Simulation summary

We ran PET-MAD-S 1.6 (machine-learned potential) on SnSi₅ [#156] ((0001) plane strained biaxially by -0.5%) (remark: without LO-TO splitting) and found that its maximum zone-center phonon frequency (no LO-TO splitting) is 496 1/cm.

Measurements on S (orthorhombic (rhombic), Fddd) at ambient pressure find a highest zone-centre phonon of 473 cm⁻¹ (polycrystal, 300 K, Raman-active Ag internal mode, Raman scattering). We ran PBE+D3(BJ) on S [#154] (pressurized to 1.5 GPa) (remark: without LO-TO splitting) and found that its maximum zone-center phonon frequency (no LO-TO splitting) is 449 1/cm.

In experiments on unstrained ZnCr2O4 (cubic spinel, Fd-3m), the highest zone-centre phonon is 688 cm⁻¹ (single crystal, 300 K, Raman scattering). We ran MACE-MPA-0 (machine-learned potential) on ZnCr₂O₄ [#227] ((001) plane strained biaxially by -2.4%) (remark: not the ground state; without LO-TO splitting) and found that its maximum zone-center phonon frequency (no LO-TO splitting) is 633 1/cm.

When CdCuS₂ [#156] is calculated with DFT (PBEsol) (remark: without LO-TO splitting), the maximum zone-center phonon frequency (no LO-TO splitting) is 319 1/cm.

When KAsO₂ [#57] (+2% biaxial strain in (100), no Poisson relaxation) is calculated with DFT (PBEsol) (remark: without LO-TO splitting), the maximum zone-center phonon frequency (no LO-TO splitting) is 821 1/cm.

As measured, LiNbO3 (R-3) has a highest zone-centre phonon of 738 cm⁻¹ (powder, Raman scattering). We ran PET-OMat-S (machine-learned potential) on ilmenite-type LiNbO3 [R-3] (remark: without LO-TO splitting) and found that its maximum zone-center phonon frequency (no LO-TO splitting) is 751 1/cm.

When W₆CoPt [#123] is calculated with MACE-MPA-0 (machine-learned potential) (remark: without LO-TO splitting), the maximum zone-center phonon frequency (no LO-TO splitting) is 126 1/cm.

Experiment gives ScN (Fm-3m) a highest zone-centre phonon of 340.7 cm⁻¹ (film, spectroscopic ellipsometry). When rocksalt ScN ([001] axis strained by +1.5%, remaining dimensions unchanged) is calculated with optB88-vdW (remark: without LO-TO splitting), the maximum zone-center phonon frequency (no LO-TO splitting) is 283 1/cm.

When Rb₂Te [#194] (pressurized to 6 GPa) is calculated with PET-MAD-S 1.6 (machine-learned potential) (remark: without LO-TO splitting), the maximum zone-center phonon frequency (no LO-TO splitting) is 149 1/cm.

When RbBr (Fm-3m) is measured, the highest zone-centre phonon is 88 cm⁻¹ (film, far-infrared transmission). When CsCl-type RbBr [Pm-3m] is calculated with DFT (PBEsol) (remark: without LO-TO splitting), the maximum zone-center phonon frequency (no LO-TO splitting) is 76 1/cm.

When Li₂MgC₂O₆ [#148] is calculated with DFT (PBEsol) (remark: without LO-TO splitting), the maximum zone-center phonon frequency (no LO-TO splitting) is 1432 1/cm.

We ran PET-OMat-S (machine-learned potential) on CrFePt₂Ni₄ [#47] (remark: without LO-TO splitting) and found that its maximum zone-center phonon frequency (no LO-TO splitting) is 255 1/cm.